AgBa2TlI6 in R3 by r2SCAN+D4 → cell volume per atom 46 A^3/atom
TiRhAg₂Al₈ in P422, no. 89 by optB88-vdW → cell volume per atom 18 A^3/atom
SiO₂ in R32, no. 155, at 20 gigapascals by DFT (r2SCAN) → calculated minimum direct band gap 5.550 eV [measured: SiO2 (P42/mnm) at ambient pressure: optical gap = 8.75 eV (single crystal, 290 K, optical absorption threshold)]
Mg₂AuCu₃ in R-3m, no. 166 by DFT (r2SCAN) → cell volume per atom 15 A^3/atom
Zr₆SnSi in Pm-3, no. 200 by hybrid DFT (HSE06) → vL (polycrystal) 4.927 km s⁻¹, polycrystalline transverse sound velocity 2.536 km s⁻¹, elastic-constant Debye temperature TD 305.9 K
Fe2Si in P-3m1, -0.5% biaxial strain in the (0001) plane by DFT (LDA) → cell volume per atom 10 A^3/atom
CsK₂LiCl₄ in Cmmm, no. 65 by r2SCAN+D3(BJ) (remark: doubtful) → hole effective mass mh* harmonically averaged over directions 1.687 m₀
MnFePtGa in F-43m, no. 216 by BLYP → net magnetization 1.1 μ_B/atom
In₆NP₄As in P3m1, no. 156 by LAK → cell volume per atom 25 A^3/atom
Ti₂CSi in P6₃/mmc, no. 194, +1% biaxial strain parallel to (0001) by DFT (r2SCAN) → lowest optical phonon frequency at Γ (imaginary shown as negative) 119.8 cm^-1
Ga3AlPAs3 in Amm2 by DFT (LDA) → lowest optical phonon frequency at Γ (imaginary shown as negative) 58.48 cm^-1
VCo in Pm-3m, on the lattice of VRu by DFT (r2SCAN) → mean nearest-neighbour distance 2.586 Å, average Co-site bond length (8 nearest neighbors) 2.586 Å